CsGdSeS [P-6m2] by r²SCAN+rVV10 => volume 31 Å^3/atom
Ba2Zn3In [Fmmm] by r2SCAN => volume 30 Å^3/atom
Ti4Nb2In3N3 [C2/c] by r2SCAN => volume 15 Å^3/atom
Sc2RuGaC [P4/mmm] by r2SCAN => volume 16 Å^3/atom
C30H28Cl2N4O2Pt [P-1] by r²SCAN+rVV10 => volume 10 Å^3/atom
LaHfSbO6 [P312] by r2SCAN => volume 14 Å^3/atom
LiDyRhSb [F-43m] by r2SCAN => volume 18 Å^3/atom
UMo13P9 [P-6m2] by r2SCAN => volume 15 Å^3/atom; vs measured: volume = 14.57 Å³/atom (diffraction)
Ca13Pd2 [P-1] by r2SCAN => volume 39 Å^3/atom
CaAl2SiO6 [C2/c] by r2SCAN => volume 14 Å^3/atom
Mn2AuSe4 [C2/m] by r2SCAN => volume 24 Å^3/atom
FeRu4Ir7 [P-1] by r2SCAN => volume 14 Å^3/atom